{"compound": "TiSeTe", "space_group": "C2/m, no. 12", "method": "rVV10", "formation energy [eV/atom]": -0.87}
{"compound": "Ni3Sn-type Al3La", "space_group": "P63/mmc, no. 194", "method": "r²SCAN", "formation energy [eV/atom]": -0.49, "expt.": "formation enthalpy -176 kJ/mol (powder, direct calorimetry)"}